Simulation summary

Hf2MgN (#63)
functional: mBEEF
D(E) averaged from about 0.2 eV below to about 0.2 eV above EF: 0.512 states/eV per atom

MoRu2Ag (#123)
functional: HISS+SOC
D(E) averaged from about 0.2 eV below to about 0.2 eV above EF: 0.879 states/eV per atom
⟨vF⟩: 4.771 10⁵ m/s

BaMnGe (P4/nmm), -2% biaxial strain in the (100) plane
functional: PBEsol
D(E) averaged from about 0.2 eV below to about 0.2 eV above EF: 0.864 states/eV per atom
spin polarization near the Fermi level: -39.14 %
largest local spin magnetic moment μ_spin: 2.337 μB
ΔE vs. the undeformed cell: 3.860 meV/atom
average in-plane normal stress (+ tensile, − compressive): -1.104 GPa
experiment: unstrained BaMnGe (P4/nmm): ordered moment 3.7 μB (for Mn, by neutron diffraction)

InAu2Sb (#6), +1.5% axial strain along [010] at fixed cross-section
functional: PBEsol
D(E) averaged from about 0.2 eV below to about 0.2 eV above EF: 0.401 states/eV per atom
⟨vF⟩: 8.965 10⁵ m/s
ΔE vs. the undeformed cell: 1.795 meV/atom
σ (uniaxial, tension positive): 1.647 GPa

Cu2In2SnSb (#115)
functional: TM
D(E) averaged from about 0.2 eV below to about 0.2 eV above EF: 0.331 states/eV per atom

LaPdSiN (P4/nmm)
functional: HISS
D(E) averaged from about 0.2 eV below to about 0.2 eV above EF: 0.286 states/eV per atom

YHf2N3 (#164)
functional: HSE06
D(E) averaged from about 0.2 eV below to about 0.2 eV above EF: 0.203 states/eV per atom

NbAu4 (I4/m), -1.6% uniaxial strain along [001]
functional: HSEsol
D(E) averaged from about 0.2 eV below to about 0.2 eV above EF: 0.629 states/eV per atom
ΔE vs. the undeformed cell: 1.761 meV/atom
σ (uniaxial, tension positive): -1.891 GPa

CaLaCu (#63)
functional: HSE12
D(E) averaged from about 0.2 eV below to about 0.2 eV above EF: 0.618 states/eV per atom

Mo6RhAl (#200)
functional: r2SCAN+SOC
remark: doubtful: the average over energy may be far from the value at the Fermi level itself, and can even change the other way
D(E) averaged from about 0.2 eV below to about 0.2 eV above EF: 0.958 states/eV per atom

RbIn4 (I4/mmm)
functional: r2SCAN+SOC
D(E) averaged from about 0.2 eV below to about 0.2 eV above EF: 0.304 states/eV per atom

WIrCu (P4/nmm), on the lattice of RuIrCu
functional: r2SCAN
D(E) averaged from about 0.2 eV below to about 0.2 eV above EF: 0.617 states/eV per atom
polarization-averaged intraband plasma energy: 6.175 eV
in-plane Drude plasma frequency: 6.883 eV
unscreened plasma frequency along c: 4.432 eV
mean ρ0 × λ over crystal directions: 7.558 10⁻¹⁶ Ω m²
(ρλ)_ab: 6.041 10⁻¹⁶ Ω m²

MgAu5As (#123)
functional: MN15-L
remark: doubtful
D(E) averaged from about 0.2 eV below to about 0.2 eV above EF: 0.297 states/eV per atom

W2IrNi (#25)
functional: HISS
D(E) averaged from about 0.2 eV below to about 0.2 eV above EF: 0.439 states/eV per atom
⟨vF⟩: 5.879 10⁵ m/s

AlZr3 (P-6m2)
functional: HISS+SOC
D(E) averaged from about 0.2 eV below to about 0.2 eV above EF: 0.627 states/eV per atom
⟨vF⟩: 4.392 10⁵ m/s

L21 NbRu2Al, uniaxial strain ε = +1.6% along [001]
functional: r2SCAN+SOC
D(E) averaged from about 0.2 eV below to about 0.2 eV above EF: 0.044 states/eV per atom
ΔE vs. the undeformed cell: 4.045 meV/atom
σ (uniaxial, tension positive): 5.503 GPa